Calculated properties

Cu3K3S7Th2 (space group #63) | RPBE | lattice constant a: 4.126 Å | lattice constant b: 14.854 Å | lattice constant c: 24.989 Å
tetragonal BaMoO4 | revTPSS | volume: 17 Å³ per atom [experimental value: volume = 16.67 Å³/atom (298 K, diffraction)]
wurtzite GaN (space group P63mc) | r2SCAN | bulk modulus: 189 GPa [experimental value: bulk modulus = 202.4 GPa (experimental value quoted from Tsuchiya et al.)]
anglesite (O4PbS) | B3LYP | calculated least direct gap: 6.06 eV